Calculated properties

Calculations on H₄MnO₂Br₂ [C2/m] (+1% uniaxial strain along [010]) with r²SCAN (remark: not the ground state) yield a volume per atom of 14.8 Å³ per atom.
With PBE, we obtain for a 2D slab of CrI₃ (+0.75% biaxial strain in its plane) a max. atomic spin moment ms of 3.199 μB.
With PBEsol, we obtain for BaWSb₂ [I4/mmm] a formation energy of -0.25 eV/atom.
Calculations on VWCr₂N₂ [P4mm] with PBEsol (remark: doubtful) yield a density of electronic states g(E) within roughly 0.2 eV on either side of the Fermi level of 0.473 states/eV per atom.
Calculations on spinel MgSc₂S₄ (started as I-42d) with PBEsol yield a ΔE (vs. I41/amd phase) of 0.01 meV per atom.
Calculations on ordered Cs₀.₂₅Rb₀.₇₅H [Pm3̄m] with PBEsol yield an a of 6.032 angstrom, a ρ of 2.976 g/cc, a nearest-neighbor distance averaged over all atoms of 3.016 angstrom, a minimum first-shell coordination distance d_min of Rb of 3.016 angstrom and a largest Rb–ligand distance in the first coordination shell of 3.016 angstrom.
With EAM (force field), we obtain for PtAg [P6₃/mmc] a volume per atom of 15.4 Å³ per atom.
Calculations on 1T-TaSe₂ with PBE+D3(BJ) yield a formation energy of -0.80 eV/atom.
With LDA, we obtain for BeMnSeS [Pmm2] (remark: not the ground state) a max. atomic spin moment ms of 4.031 μB.
With PBEsol, we obtain for Li₈TiO₆ [R3̄] (at 9 GPa) a volume per atom of 7.6 Å³ per atom.
With PBE, we obtain for GaAlO₃ [Cm] (-1% biaxial strain in the (010) plane) a hole effective mass mh* harmonically averaged over directions of 3.958 m_0, a ΔE vs. the undeformed cell of 2.652 meV per atom and a mean in-plane stress (negative in compression) of -3.845 GPa.
Calculations on alpha-GeTe [R3m] (+1.6% biaxial strain in the (11-20) plane) with r²SCAN yield a volume per atom of 28.6 Å³ per atom. In the lab, unstrained GeTe (Fm-3m) shows a volume of 27.27 Å³/atom (diffraction).
Calculations on wurtzite CdS [P63mc] with PBEsol+U yield a volume per atom of 24.9 Å³ per atom. In the lab, it shows a volume of 25.12 Å³/atom (diffraction).
With PBE+D3, we obtain for ordered Ge₀.₅Si₁.₅C₃ [Cm] (+1.2% biaxial strain in the (010) plane) a theoretical band gap Eg of 0.00 eV.
Calculations on ordered HfS₁.₇₅Se₀.₂₅ [P3m1] with PBEsol yield a hole effective mass mh* harmonically averaged over directions of 0.290 m_0.
Calculations on TaPtS2Se2 [C2/m] with r2SCAN+rVV10 yield a mean distance d_avg of the 6 nearest atoms from the Ta site of 2.541 angstrom.